Within GGA-PBEsol, a (1 0 0)-oriented CoPdGe surface in P4/nmm (thickness t = 7.1 Å) is found to have a theoretical VBM–CBM gap of 0.00 eV. a (11-20)-oriented InScNBi surface in P3m1 (thickness t = 3.6 Å) was studied in GGA-PBE (remark: doubtful: the cells may differ in a second way, such as a distortion that only some of them made, so their differences needn't come from the stated change), where its surface energy γ equals 0.08 J/m². Within LAK, LiFe6Si2Ge2 in R3m is found to have a magnetization M of 1.28 μB per atom. TiNbRu4Al2 in R-3m was studied in DFT-LDA (remark: doubtful), where its electronic DOS in a window of about ±0.4 eV centered on the Fermi energy equals 0.468 states/eV per atom. Within HSE06@PBE, a sheet of monoclinic InSe in C2/m (2 layers) is found to have a theoretical min. direct gap of 2.264 eV. When bulk InSe (hexagonal layered) is measured, the smallest direct gap is 1.4 eV. A 2D sheet of SnSSe in P3m1 (2-layer stack) was studied in HSE06@PBE, where its valence band maximum below the vacuum level equals 6.71 eV. Within PET-MAD-S 1.6+D3(BJ) (machine-learned potential), MoPBr in P63mc is found to have a G_Hill of 32.68 GPa, an E_Hill of 81.56 GPa, a c11 of 167.8 GPa, a c12 of 33.01 GPa, a c13 of 16.10 GPa and a c33 of 68.58 GPa. Within GGA-PBE, titanium-site hafnium in TiAlAs in Fdd2 ((001) biaxial strain ε∥ = +2.4% (ordered-cell indexing), 1 of 8 sublattice sites) is found to have an electronic DOS in a window of about ±0.4 eV centered on the Fermi energy of 0.386 states/eV per atom. a (1 1 1)-oriented Pt3Hg surface in Pm-3m (thickness t = 6.9 Å) was studied in r²SCAN, where its work function Φ equals 5.16 eV. Within optB86b-vdW, a 2D sheet of MoSTe in P-3m1 (5-layer stack) (remark: doubtful: the gap is so narrow that the bands may be crossed or inverted) is found to have a theoretical VBM–CBM gap of 0.08 eV. Within GGA-PBEsol, δ′-Ti2N in I41/amd is found to have an electronic DOS in a window of about ±0.4 eV centered on the Fermi energy of 0.466 states/eV per atom. Within GGA-PBE, TiCrAlC in P-3m1 is found to have a theoretical VBM–CBM gap of 0.00 eV. Al2Cu in Immm was studied in PW91, where its electronic DOS in a window of about ±0.2 eV centered on the Fermi energy equals 0.339 states/eV per atom and its mean Fermi velocity ⟨vF⟩ equals 10.88 10⁵ m/s. The (1 1 1) face of cubic diamond (carbon) (H-passivated thin film, t = 10.3 Å) was studied in GGA-PBE, where its theoretical VBM–CBM gap equals 2.78 eV. As measured, bulk C (diamond, Fd-3m) has a band gap of 5.5 eV. Within GGA-PBEsol, a neutral native palladium interstitial in NiAs-type palladium monotelluride (supercell of 32 atoms, under palladium-rich conditions) is found to have a defect formation enthalpy ΔHf of 0.69 eV. Within r²SCAN, TiW6 in C2/m is found to have an electronic DOS in a window of about ±0.2 eV centered on the Fermi energy of 0.466 states/eV per atom. a (1 1 0)-oriented TiAg surface in P4/nmm (thickness t = 8.0 Å) was studied in DFT-LDA, where its surface energy γ equals 1.99 J/m². Within r²SCAN, CsCl-type rubidium bromide is found to have a theoretical min. direct gap of 4.975 eV. Experiment gives RbBr (Fm-3m) an optical gap of 6.6 eV (lowest absorption peak). Within GGA-PBE, a (1 1 0)-oriented TaNbW3 surface in I4mm (thickness t = 4.6 Å) is found to have an electronic DOS in a window of about ±0.2 eV centered on the Fermi energy of 1.400 states/eV per atom. Ag (metallic silver) was studied in EAM (force field), where its volume equals 17.1 Å^3/atom. As measured, it has a volume of 17.05 Å³/atom (293 K, diffraction). Within GGA-PBEsol, AlGa3As2P2 in Cmm2 is found to have a density ρ of 4.340 g/cm^3, a ⟨dNN⟩ of 2.391 Å, a lattice constant a of 7.850 Å, a b lattice parameter of 7.855 Å, a c of 5.559 Å and a mean nearest-neighbour (NN) distance of phosphorus for a coordination number of 4 of 2.376 Å. A 2D sheet of ZnAlGaP2I2 was studied in optB88-vdW (remark: doubtful), where its CBM depth below vacuum equals 3.74 eV. Within DFT-LDA, indium-site lead (next to 1 As and 3 P) in CuPt-ordered InP0.5As0.5 (on 1 of 14 sublattice sites) (remark: doubtful) is found to have a M_tot per cell of 0.001 Bohr magnetons and a maximum site-projected spin moment of 0.000 Bohr magnetons. Within GGA-PBE, a (1 0 0)-oriented Hf3TiNb2N6 surface in C2/m (thickness t = 20.0 Å) is found to have a work function Φ of 2.60 eV. The (11-20) surface of Si2GeSn in R3m (4.1 Å film, hydrogen-capped) was studied in GGA-PBEsol, where its slab thickness between the outermost non-H nuclei equals 2.117 Å and its smallest separation between two non-hydrogen atoms equals 2.390 Å. Within DFT-LDA, As substituting for Si in ThSiS in I4/mmm (1 in 10) is found to have an electronic DOS in a window of about ±0.4 eV centered on the Fermi energy of 0.239 states/eV per atom. Neutral oxygen at an interstitial site in B6P (boron subphosphide) in R-3m (supercell of 28 atoms, under phosphorus-rich conditions) was studied in GGA-PBE, where its defect formation enthalpy ΔHf equals -0.59 eV. a (11-20)-oriented MoRu surface in P-6m2 (thickness t = 8.3 Å) was studied in PET-OMat-S (machine-learned potential), where its surface energy γ equals 2.56 J/m². Within DFT-LDA, a 2D sheet of BN (boron nitride) in P-6m2 (2-layer stack) (remark: doubtful) is found to have a CBM depth below vacuum of 1.95 eV. When BN (cubic, F-43m) is measured, the electron affinity is -0.3 eV. The (10-10) face of GaN (gallium mononitride) (thickness t = 13.8 Å) was studied in Tersoff (force field), where its surface energy γ equals 1.83 J/m². Ga6PNAs3Sb in Cm was studied in PET-MAD-S 1.6 (machine-learned potential), where its ΔEf equals -0.28 eV per atom. Within GGA-PBE, silicon-site tin in beta-trisilicon tetranitride (on 1 of 12 sublattice sites) is found to have a substitution energy of 4.32 eV.